crystal  symmetry  method  remark  result  measured
tetragonal Cs9GdTe8  I-4  DFT-PBE  -  maximum local magnetic moment 6.96 μ_B; μ0M 0.08 T; min(E_non-FM) − EFM 0.0 meV per magnetic atom  -
orthorhombic Bi2La3Si  Cmcm  DFT (r2SCAN)  -  maximum local magnetic moment 0.13 μ_B; μ0M 0.03 T; abs(P(EF)) 4 %; min(E_non-FM) − EFM 7.4 meV per magnetic atom  -
rhombohedral Fe2MnNi3O8  R3m  DFT (r2SCAN)  -  maximum local magnetic moment 3.77 μ_B; μ0M 0.25 T; abs(P(EF)) 100 %; min(E_non-FM) − EFM -154 meV per magnetic atom  -
tetragonal Au5GdMg  I-4m2  DFT (r2SCAN)  -  maximum local magnetic moment 7.10 μ_B; μ0M 0.63 T; abs(P(EF)) 7 %; min(E_non-FM) − EFM 7 meV per magnetic atom  -
tetragonal As2Ir2Th  P4/nmm  DFT (r2SCAN)  the magnetic order is undecided  maximum local magnetic moment 0.40 μ_B; μ0M 0.00 T; abs(P(EF)) 0.0 %; min(E_non-FM) − EFM -2 meV per magnetic atom  -
rhombohedral Cr2H9Rb3  R3m  r²SCAN+rVV10  -  maximum local magnetic moment 2.05 μ_B; μ0M 0.00 T; min(E_non-FM) − EFM -171 meV per magnetic atom  -
CoRh2O4  Fd-3m  DFT (r2SCAN)  -  maximum local magnetic moment 2.38 μ_B; μ0M 0.00 T; min(E_non-FM) − EFM -10 meV per magnetic atom  ordered moment = 3.11 μB (cubic spinel, for Co, 4 K, neutron powder diffraction)
monoclinic B5Eu2Os3  C2  DFT-PBE  -  maximum local magnetic moment 6.54 μ_B; μ0M 0.00 T; abs(P(EF)) 0.0 %; min(E_non-FM) − EFM -1 meV per magnetic atom  -
UGa2  P6/mmm  DFT (r2SCAN)  -  maximum local magnetic moment 2.56 μ_B; μ0M 0.00 T; abs(P(EF)) 0.0 %; min(E_non-FM) − EFM -93 meV per magnetic atom  ordered moment = 3 μB (for U, give or take 0.2, by neutron diffraction, on a powder), saturation moment per atom = 0.903 μB (AlB2 type, magnetization)
rhombohedral CGd4O4  R-3m  DFT (r2SCAN)  -  maximum local magnetic moment 6.93 μ_B; μ0M 0.00 T; min(E_non-FM) − EFM -3 meV per magnetic atom  -
tetragonal CoFeO6Sr2  I4/mmm  r²SCAN+U  -  maximum local magnetic moment 3.29 μ_B; μ0M 0.72 T; abs(P(EF)) 64 %  SrFe0.5Co0.5O3 (alloy, Pm-3m): saturation moment per atom = 0.6 μB
Li2RhF6  P42/mnm  DFT (r2SCAN)  the magnetic order is undecided  maximum local magnetic moment 0.58 μ_B; μ0M 0.12 T; min(E_non-FM) − EFM 0.0 meV per magnetic atom  -